[PET-OMat-S (machine-learned potential)] CdMg2O6Zn3 (Pmmm), under biaxial strain of -1.6% in the (001) plane: volume = 10.5 A^3/atom
[PBE] ordered ScTe0.5Se0.5 (R-3m), lattice parameters set to Bi2TeSe values: density of states within about 0.2 eV of the Fermi energy = 1.030 states/eV per atom
[PBE] SrI2 (Pnma), +1.5% uniaxial strain along [100], other dimensions held: E(ε) − E(0) = 0.543 meV per atom, uniaxial stress (+ tensile, − compressive) = 0.285 GPa
[PBE+D3(BJ)] 1T-NbTe2 (P-3m1) (remark: without LO-TO splitting): highest Γ-point phonon frequency = 259 1/cm; vs experimental value: NbTe2 (monoclinic distorted 1T, C2/m): highest zone-centre phonon 254.1 cm⁻¹ (Raman spectroscopy)
[PBEsol] AsIn2N (Pm): volumetric mass density = 6.249 g/cc, average nearest-neighbor distance = 2.308 angstrom, unit-cell parameter a = 6.720 angstrom, lattice constant b = 3.881 angstrom, unit cell dimension c = 12.98 angstrom, conventional unit-cell parameter β = 90.44 deg
[PBE0@PBE] CdCl8Li6 (Fm-3m): calculated VBM–CBM gap = 6.44 eV
[PET-MAD-S 1.6+D3(BJ) (machine-learned potential)] ZrSnS4, sheet, +3% uniaxial strain in its plane, at right angles to a shortest lattice vector: lowest zone-center optical phonon frequency (negative if imaginary) = 54.79 1/cm
[PBE] AgK5S3 (P-62m), under biaxial strain of +1% in the (0001) plane: volume = 34.2 A^3/atom